When Mg3O2S (P-3m1) is calculated with revPBE, the atomic volume is 12 Å³ per atom. When MnCoNi₆ (Pmm2) (-1% axial strain in the [010] direction) is calculated with MEAM (force field), the atomic volume is 11 Å³ per atom. When Cs₂PdI₂F₄ (C2/m) (-0.5% axial strain in the [010] direction) is calculated with PBE (remark: doubtful: the cell may not be fully relaxed), the atomic volume is 32 Å³ per atom. When cubic calcium stannate is calculated with rSCAN, the atomic volume is 13 Å³ per atom. Measurements on it find a volume of 10.97 Å³/atom (diffraction). We ran PBEsol on Sn5Si7 (Cm) (+2% biaxial strain in the (001) plane) and found that its atomic volume is 26 Å³ per atom. When PdCoSe₂ (R3̄m) ((0001)-plane biaxial strain: -1.2%) is calculated with PET-OMat-S (machine-learned potential), the atomic volume is 18 Å³ per atom. We ran rev-vdW-DF2 on CdAl₂SnO₆ (P3̄m1) ((0001)-plane biaxial strain: -0.75%) and found that its atomic volume is 12 Å³ per atom. We ran PBE on quartz (silica) (P3₂21) ((0001)-plane biaxial strain: +2%) and found that its atomic volume is 13 Å³ per atom. Experiment gives unstrained SiO2 (P3121) a volume of 12.58 Å³/atom (diffraction). We ran r2SCAN on RuCo3Ge2Si2 (Cm) (-3% biaxial strain in the (001) plane) and found that its atomic volume is 13 Å³ per atom. We ran rev-vdW-DF2 on SiCO₄ (Cmmm) (P = 4 GPa) and found that its atomic volume is 7 Å³ per atom. When CdMn₃Te₄ (P3̄m1) is calculated with SevenNet-0 (machine-learned potential) (remark: not the ground state), the atomic volume is 25 Å³ per atom. We ran PBEsol on LaAlO₃ (lanthanum aluminate) (P3m1) and found that its atomic volume is 13 Å³ per atom. In experiments on LaAlO3 (Pm-3m), the volume is 11.08 Å³/atom (diffraction). We ran PBEsol on HFeO₂ (P1̄) and found that its atomic volume is 9 Å³ per atom. In experiments on HFeO2 (Cmc21), the volume is 9.31 Å³/atom (diffraction). We ran rev-vdW-DF2 on Al₄NAsSb₂ (R3m) and found that its atomic volume is 23 Å³ per atom. We ran MACE-MPA-0 (machine-learned potential) on TaNbO5 (P21/m) and found that its atomic volume is 14 Å³ per atom. We ran WC on SrPtAs (P6₃/mmc) and found that its atomic volume is 23 Å³ per atom.